r2SCAN+rVV10 gives BaCaNH (P63mc) a net magnetic moment of 0.00 μB per atom.
DFT (r2SCAN) predicts that NdCo2B2 (P2_1/c, monoclinic) has a volume of 12.5 Å³ per atom. In experiments on NdCo2B2 (P-1), the volume is 12.69 Å³/atom (300 K, diffraction).